Simulation summary

YAu3O3 (yttrium gold oxide) (I4132) by r2SCAN => density 8.60 g/cm³, energy above competing phases 310 meV/atom, cohesive energy 4.45 eV/atom
Zr2SiN4 (Pmna) by r2SCAN => volume 12 Å³/atom
YBiSnO6 (P-1) by r2SCAN+rVV10 => net moment 0.0 μB/atom
C15 TiFe2 (Fd-3m) by r2SCAN => volume 13 Å³/atom; vs experimental value: TiFe2 (P63/mmc): volume 12.89 Å³/atom (diffraction)